We ran SCAN on the Pd-Cu-Ni-Sn compound PdCuNiSn in F-43m, No. 216 and found that its volume is 14.2 Å³ per atom.
We ran DFT-PBEsol on PtNiGeSi in P21/m (+3% uniaxial strain along [010]) and found that its volume is 14.2 Å³ per atom.
We ran WC on InGaNAs in R3m, No. 160 (remark: doubtful: it includes the strain energy of another functional's geometry) and found that its formation energy is -0.07 eV per atom.
When Cu3Au-type PtNi3 is calculated with TPSS, the net magnetic moment is 0.63 μB per atom. When it is measured, the saturation moment per atom is 0.415 μB (Cu3Au type, 0 K, ordered state).
When tungsten rhenium oxide (WReO6) in P4/mmm, No. 123 (9 GPa) is calculated with revTPSS, the density of states at the Fermi level is 0.158 states/eV per atom.
We ran DFT-r2SCAN on the Co-Ag-Cu compound CoAg2Cu in Pmm2, No. 25 (3 GPa) and found that its density of states within about 0.2 eV of the Fermi level is 0.363 states/eV per atom, its mean Fermi velocity is 6.059 10⁵ m/s, its spin polarisation near the Fermi level is -30.15 % and its largest spin moment on one atom is 2.001 μB.
When the Ag-Cd compound Ag3Cd in Pnnm, No. 58 (under biaxial strain of -0.5% in the (100) plane) is calculated with PW91, the density of states within about 0.2 eV of the Fermi level is 0.269 states/eV per atom.
When dhcp Co in P63/mmc, No. 194 is calculated with DFT-PBEsol, the net magnetic moment is 1.60 μB per atom. In experiments on Co (close-packed cubic, Fm-3m), the saturation moment per atom is 1.7 μB.
When Cd3SSe2 in Cm, No. 8 is calculated with DFT-r2SCAN (remark: doubtful: it includes the strain energy of another functional's geometry), the formation energy is -0.76 eV per atom.
We ran DFT-PBE on potassium lanthanum titanium oxide (KLaTi2O6) in Amm2, No. 38 (remark: doubtful) and found that its hole mass (harmonic mean over directions) is 1.287 m_e.
When LaYTa2O8 in P2 (-2% biaxial strain in the (010) plane) is calculated with MACE-MPA-0 (machine-learned potential), the volume is 13.2 Å³ per atom.
We ran DFT-PBEsol on Ge3As4 in P31c and found that its density is 5.049 g/cm³, its mean distance to the nearest neighbour is 2.464 Å, its lattice constant a is 10.32 Å, its lattice constant c is 7.387 Å and its mean distance from the As site to its 3 nearest neighbours is 2.491 Å.
We ran MACE-MPA-0+D3(BJ) (machine-learned potential) on c-HfO2 and found that its shear modulus (Hill average) is 117.4 GPa, its Young's modulus (Hill average) is 306.1 GPa, its energy relative to the Pca21 structure is 40.73 meV/atom, its Poisson's ratio (Hill average) is 0.303, its longitudinal speed of sound in a polycrystal is 6.185 km/s and its transverse speed of sound in a polycrystal is 3.287 km/s. Experimentally, HfO2 (P21/c) has a shear modulus of 109.2 GPa (powder, sonic resonance at room temperature). Experimentally, HfO2 (monoclinic, P21/c) has a Young's modulus of 240 GPa (298 K). Experimentally, HfO2 (phase not stated) has a Poisson's ratio of 0.25 (bulk value).
We ran PBE0 on gallium aluminum nitride (GaAl3N4) in P3m1, No. 156 (uniaxial strain ∥ [0001]: +1.6%) and found that its theoretical smallest direct gap is 5.429 eV. Experimentally, Al0.75Ga0.25N (alloy, wurtzite, P63mc) has a band gap of 5.25 eV (film, 300 K, deep-UV photoluminescence).
We ran DFT-r2SCAN on cubic BaMoO3 (6 GPa) and found that its lowest optical phonon at the zone centre (negative if imaginary) is 154.3 cm⁻¹.
When a two-dimensional (2D) nanosheet of Mo2SeTe3 (uniaxial strain εxx = +0.5%, x ∥ shortest lattice vector) is calculated with DFT-r2SCAN (remark: doubtful), the ionization potential is 5.28 eV.
We ran PBE+D3(BJ)-ATM on wurtzite GaN and found that its volume is 11.6 Å³ per atom. Experimentally, GaN (P63mc) has a volume of 11.52 Å³/atom (diffraction).
When magnesium zinc oxide (Mg7ZnO8) in P2/m, No. 10 (4.5 GPa) is calculated with PBE0@PBE, the theoretical smallest direct gap is 6.449 eV.
When 10H-ZnS (under biaxial strain of -1.6% in the (0001) plane) is calculated with DFT-r2SCAN, the strain normal to the (0001) plane is 1.010 %.
We ran DFT (LDA) on rock-salt VO in Fm-3m (+3% biaxial strain in the (110) plane) and found that its net magnetic moment is 0.00 μB per atom.
When Hf3Zr3N4O6 in Cm, No. 8 is calculated with TPSS (remark: doubtful: it includes the strain energy of another functional's geometry), the formation energy is -2.74 eV per atom.
When potassium scandium tin oxide (KScSn2O6) in Amm2, No. 38 is calculated with DFT-PBEsol, the hole mass (harmonic mean over directions) is 1.559 m_e.
When lanthanum scandium yttrium oxide (La2ScYO6) in P4/mmm, No. 123 is calculated with PET-OMat-S (machine-learned potential) (remark: without LO-TO splitting), the highest zone-center phonon frequency is 737 cm⁻¹.
We ran rSCAN on fluorite MgF2 in Fm-3m (-1% uniaxial strain along [110]) (remark: without LO-TO splitting) and found that its highest zone-center phonon frequency is 419 cm⁻¹. As measured, unstrained MgF2 (P42/mnm) has a highest zone-centre phonon of 515 cm⁻¹ (polarized Raman scattering at room temperature).
When In3P2As in Imm2, No. 44 is calculated with DFT-PBEsol, the theoretical band gap is 0.22 eV.
When hafnium zirconium nitride (Hf3Zr2N5) in Immm, No. 71 is calculated with PET-OMAD-S (machine-learned potential), the volume is 11.5 Å³ per atom.
When LiCNi3 in Pm-3m, No. 221 is calculated with DFT-PBE, the lowest optical phonon at the zone centre (negative if imaginary) is 136.1 cm⁻¹.
We ran DFT (LDA) on MnRh3B2C2 in P-6m2, No. 187 (uniaxial strain ∥ [0001]: +2.4%, transverse dimensions constant) and found that its mean distance to the nearest neighbour is 1.975 Å, its shortest distance from C to its first shell of neighbours is 1.546 Å and its longest distance from C to its first shell of neighbours is 1.546 Å.
We ran DFT (LDA) on TiS2 in P63/mmc (at 4 GPa) and found that its density of states at the Fermi level is 0.315 states/eV per atom.
We ran MACE-MPA-0 (machine-learned potential) on scandium indium nitride (ScInN2) in P4/mmm, No. 123 (remark: without LO-TO splitting) and found that its highest zone-center phonon frequency is 467 cm⁻¹.
We ran DFT-PBE on SiGeO4 in P21 (-3% biaxial strain in the (001) plane) (remark: doubtful) and found that its hole mass (harmonic mean over directions) is 3.300 m_e.
We ran DFT-PBEsol on yttrium aluminum nitride (YAlN2) in R-3m, No. 166 and found that its theoretical band gap is 0.57 eV.